NaBaP3O9 (space group P212121) was studied in HSEsol, where its atomic volume equals 13.9 Å^3/atom. In experiments on it, the volume is 14.02 Å³/atom (diffraction).
CsCl-type ScAl was studied in r2SCAN0, where its atomic volume equals 19.0 Å^3/atom.
tetragonal terbium boride (TbB4) (space group #127) was studied in r2SCANh, where its atomic volume equals 10.1 Å^3/atom. Measurements on it find a volume of 10.22 Å³/atom (diffraction).
monoclinic Ag3VO4 was studied in SCAN, where its atomic volume equals 14.3 Å^3/atom. As measured, Ag3VO4 (C2/c) has a volume of 14.55 Å³/atom (153 K, diffraction).
Within AM05, orthorhombic CsGeB3O7 (space group #33) is found to have an atomic volume of 14.3 Å^3/atom. Experiment gives CsGeB3O7 (Pna21) a volume of 13.69 Å³/atom (293 K, diffraction).
perovskite BaSnO3 was studied in PBE+D3, where its atomic volume equals 14.3 Å^3/atom. In experiments on it, the volume is 13.87 Å³/atom (diffraction).
o-SiP was studied in revPBE (remark: it relaxed far from the starting structure), where its atomic volume equals 30.9 Å^3/atom. In experiments on it, the volume is 20.64 Å³/atom (293 K, diffraction).
Within OFR2, monoclinic thallium mercury telluride (Tl2Hg3Te4) (space group #15) is found to have an atomic volume of 32.0 Å^3/atom. As measured, it has a volume of 31.42 Å³/atom (293 K, diffraction).